Simulation summary

ordered Ge0.2Si0.8C in I-4m2, tetragonal (uniaxial strain ∥ [110]: +2.4%) was studied in r2SCAN+D3(BJ), where its average volume per atom equals 10.7 Å³/atom. Within r²SCAN, V3B4 in Immm is found to have a longest center-to-vertex distance in the B coordination polyhedron of 1.756 Å. WMoS4 in P-6m2 (+1.5% biaxial strain in the (0001) plane) was studied in PBE+D3(BJ), where its out-of-plane strain normal to (0001) equals -0.498 %. Within GGA-PBEsol, ordered GdGe0.5Si0.5 in Amm2, orthorhombic (+1.6% biaxial (001) strain at constant perpendicular cell length) is found to have a net spin moment of 3.61 μB/atom. ordered Ga0.4Al0.6As0.2Sb0.8 in Imm2, orthorhombic was studied in PBE0, where its computed minimum direct energy gap equals 1.720 eV. ordered Ga0.5Al0.5As0.5Sb0.5 in P3m1, trigonal was studied in GGA-PBEsol, where its average volume per atom equals 26.0 Å³/atom. Within MACE-MPA-0 (machine-learned potential), ordered Sc0.5Al0.5N in P4/mmm, tetragonal (-1.6% isotropic strain within the (110) plane) is found to have an E_strain of 7.178 meV per atom and a mean in-plane stress σ_∥ (positive = tensile) of -7.281 GPa. Cd3Nb in Pm-3m, cubic was studied in GGA-PBEsol, where its average volume per atom equals 18.9 Å³/atom. In the lab, it shows a volume of 18.72 Å³/atom (diffraction). RhNiCu in I4mm was studied in LDA (remark: doubtful), where its E_form equals 0.09 eV/atom. yttrium orthotantalate in P-4m2, tetragonal (under 3 GPa pressure) was studied in SevenNet-l3i5 (machine-learned potential), where its average volume per atom equals 11.4 Å³/atom. Experiment gives YTaO4 (P2/c) at ambient pressure a volume of 12.22 Å³/atom (diffraction). NNbTa in P3m1, trigonal (+1% axial strain along [0001] at fixed cross-section) was studied in GGA-PBE, where its density of electronic states g(E) within roughly 0.2 eV on either side of the Fermi level equals 0.412 states/eV per atom, its Fermi-surface average of v_F equals 6.099 10⁵ m/s, its E_strain equals 1.700 meV per atom and its uniaxial stress (tension positive) equals 4.005 GPa. scandium orthotantalate in Cmmm, orthorhombic was studied in SevenNet-l3i5 (machine-learned potential), where its Voigt–Reuss–Hill shear modulus equals 87.83 GPa, its Hill-averaged Young's modulus equals 228.9 GPa, its Poisson's ratio (Voigt–Reuss–Hill average) equals 0.303, its polycrystalline longitudinal sound velocity equals 6.877 km s⁻¹, its transverse wave speed c_T in a polycrystalline solid equals 3.655 km s⁻¹ and its elastic Debye temperature θ_D equals 528.1 K. Within GGA-PBEsol, phenacite-type trigermanium tetranitride (+3% axial strain along [0001] at fixed cross-section) is found to have a hole effective mass (harmonic mean over directions) of 1.375 mₑ, an E_strain of 12.84 meV per atom and a uniaxial stress (tension positive) of 11.22 GPa. Ag2AuIn3 in Fmm2, orthorhombic was studied in MACE-MPA-0 (machine-learned potential), where its E_form equals -0.03 eV/atom. Within PBE+D3(BJ), ordered GaSe0.5S0.5 in P-6m2, hexagonal is found to have an average volume per atom of 23.2 Å³/atom. NaSbSe2 in R-3m, rhombohedral was studied in GGA-PBEsol, where its D_calc equals 4.960 g/cm^3, its average nearest-neighbor distance ⟨d_NN⟩ equals 2.906 Å, its lattice constant a equals 4.088 Å, its unit-cell parameter c equals 21.01 Å and its average Sb-site bond length (6 nearest neighbors) equals 2.871 Å. Experiment gives NaSbSe2 (β, NaCl type, high-temperature modification, Fm-3m) a density of 4.68 g/cm³ (directly measured, not X-ray density).